Simulation summary

hexagonal GaYO<sub>3</sub> in P6<sub>3</sub>cm, Ga-site Se, site fraction 1/6 by HSE06 → computed maximum gap around the Fermi energy 1.642 eV, computed gap between the highest occupied and lowest unoccupied levels 1.642 eV, net μ<sub>spin</sub> per cell 1 Bohr magnetons
Na<sub>3</sub>TeH in P6<sub>3</sub>/mmc by SG4 → computed maximum gap around the Fermi energy 2.465 eV, computed gap between the highest occupied and lowest unoccupied levels 2.465 eV
AlZnSiN<sub>3</sub> in P1, Al-site B, site fraction 1/6 by DD-r2SCANH → computed maximum gap around the Fermi energy 5.614 eV, computed gap between the highest occupied and lowest unoccupied levels 5.614 eV
In2GaAl3P6 in Pm, Si substituting for In (site 2 of 2), 1 in 4 by HSE06 → computed maximum gap around the Fermi energy 1.627 eV, computed gap between the highest occupied and lowest unoccupied levels 0.000 eV
stannite Cu2CdSnSe4 in I-42m by HSE06 (remark: doubtful) → computed maximum gap around the Fermi energy 0.682 eV; vs measured: band gap = 0.9 eV
Zn<sub>5</sub>Hg<sub>2</sub>Se<sub>7</sub> in Imm2, Hg-site Cu, site fraction 1/4 by HSE06 (remark: doubtful) → computed maximum gap around the Fermi energy 1.181 eV, net μ<sub>spin</sub> per cell 0.002 Bohr magnetons, maximum spin magnetic moment on a single atom 0.000 Bohr magnetons
ordered In<sub>0.5</sub>Al<sub>0.5</sub>P in I-42d, In-site Zn, site fraction 1/8 by vdW-DF3-opt2 → computed maximum gap around the Fermi energy 1.688 eV, computed gap between the highest occupied and lowest unoccupied levels 0.000 eV; vs measured: In0.5Al0.5P (alloy, F-43m): smallest direct gap = 2.69 eV (film, 5 K)
Cd<sub>2</sub>Si<sub>2</sub>PAs<sub>3</sub> in C2 by revM11 → computed maximum gap around the Fermi energy 5.875 eV, computed gap between the highest occupied and lowest unoccupied levels 5.875 eV
HgAg<sub>2</sub>GeSTe<sub>3</sub> in Cm, S-site Se, site fraction 1/4 by r2SCAN+rVV10 → computed maximum gap around the Fermi energy 0.294 eV, computed gap between the highest occupied and lowest unoccupied levels 0.294 eV
KAsS<sub>3</sub> in P2<sub>1</sub>, neutral K vacancy, 30 atoms/cell by PBEsol → computed maximum gap around the Fermi energy 1.668 eV, computed gap between the highest occupied and lowest unoccupied levels 0.000 eV
ZnRb<sub>2</sub>Ge in Cmcm, neutral Rb self-interstitial, 32 atoms/cell by WC → computed maximum gap around the Fermi energy 0.206 eV, computed gap between the highest occupied and lowest unoccupied levels 0.000 eV
perovskite ZrLaNO<sub>2</sub>, N-site P, site fraction 1/8 by HSE06 → computed maximum gap around the Fermi energy 2.577 eV, computed gap between the highest occupied and lowest unoccupied levels 2.577 eV; vs measured: undoped ZrLaNO2 (Pnma): band gap = 2.8 eV
InAgFr<sub>2</sub>Cl<sub>6</sub> in Fm-3m by HSE06 → computed maximum gap around the Fermi energy 2.613 eV, computed gap between the highest occupied and lowest unoccupied levels 2.613 eV
BaGe2 in Pnma, Si substituting for Ge (site 1 of 3), 1 in 32 by r2SCAN → computed maximum gap around the Fermi energy 0.810 eV, computed gap between the highest occupied and lowest unoccupied levels 0.810 eV; vs measured: undoped BaGe2 (orthorhombic, Pnma): band gap = 1.0 eV
Ga3Al2As3Sb2 in Imm2, neutral As vacancy (next to 4 Al), 30-atom cell by HSE06 → computed maximum gap around the Fermi energy 0.565 eV, computed gap between the highest occupied and lowest unoccupied levels 0.000 eV
Co<sub>5</sub>Ta<sub>4</sub>Sb<sub>5</sub> in I-4, Co-site Ni (7-fold site), site fraction 1/10 by PBEsol → computed maximum gap around the Fermi energy 1.034 eV, computed gap between the highest occupied and lowest unoccupied levels 0.000 eV